First-principles data

Crystal & Symmetry & System & Theory & Volume per atom [Å^3/atom] & observed \\
\hline
zinc blende indium monophosphide & - & - & GFN1-xTB (tight binding) & 27 & volume = 25.41 Å³/atom (diffraction) \\
Sb$_{4}$P$_{3}$I$_{3}$ & Pm & under 4 GPa & WC & 26 & - \\
PbReS$_{2}$Se$_{2}$ & P3m1 & - & rev-vdW-DF2 & 23 & - \\
PtAs2 & Pa-3 & - & PBEsol & 18 & volume = 17.71 Å³/atom (diffraction) \\
LiAuTaCl$_{6}$ & R3 & under 1.5 GPa & LDA & 20 & - \\
GeHf2O6 & C222 & - & PBEsol & 22 & - \\
Fe2Co2Pd3Ni & P2/m & -1.6% biaxial strain in the (001) plane & PBE & 13 & - \\
Pb2NbSnO6 & P4/mmm & at 2.5 GPa & PET-OMat-S (machine-learned potential) & 14 & - \\
NaLaMo2O8 & I-4 & at 4 GPa & PBEsol & 13 & - \\
Ga2Te5 & I4/m & - & AM05 & 31 & - \\
NaErS$_{2}$ & R-3m & - & LDA & 21 & volume = 22.11 Å³/atom (293 K, diffraction) \\
Li2TaVO6 & R-3 & - & PET-OMAD-S (machine-learned potential) & 10 & - \\
TiTaNbC$_{3}$ & I4mm & under uniaxial strain of +0.5% in the [110] direction & MACE-MPA-0 (machine-learned potential) & 11 & - \\
YMnBi$_{2}$ & I4/mmm & biaxial ε$_{∥}$ = +3%, (100) plane & PBE & 27 & - \\
ordered Sn$_{0.2}$Si$_{0.3}$Ge$_{0.5}$ & R3m & biaxial ε$_{∥}$ = -0.75%, (11-20) plane & GFN1-xTB (tight binding) & 25 & - \\
copper scandium oxide (CuScO$_{2}$) & P-6m2 & under 7.5 GPa & PBEsol & 12 & CuScO2 (P63/mmc) at ambient pressure: volume = 12.79 Å³/atom (250 K, diffraction) \\
PbHgSe$_{2}$ & R-3m & - & rSCAN & 26 & - \\
CsLiMn3O6 & C2 & - & SevenNet-0+D3(BJ) (machine-learned potential) & 14 & - \\
InAlO$_{3}$ & R32 & - & PBEsol & 11 & - \\
ordered W$_{0.5}$Mo$_{0.5}$Al$_{5}$ & P312 & - & EAM (force field) & 17 & - \\
IrNi & P4/mmm & - & PET-OMat-S (machine-learned potential) & 13 & - \\
BaZn$_{2}$P$_{2}$ & P-3m1 & - & PBEsol & 21 & BaZn2P2 (I4/mmm): volume = 21.37 Å³/atom (diffraction) \\
MgCdHF$_{3}$ & Cmcm & biaxial ε$_{∥}$ = +0.5%, (001) plane & PBEsol & 13 & - \\
ordered Ba$_{0.5}$Sr$_{0.5}$ZrO$_{3}$ & P4/mmm & biaxial ε$_{∥}$ = -4.5%, (001) plane & LDA & 13 & - \\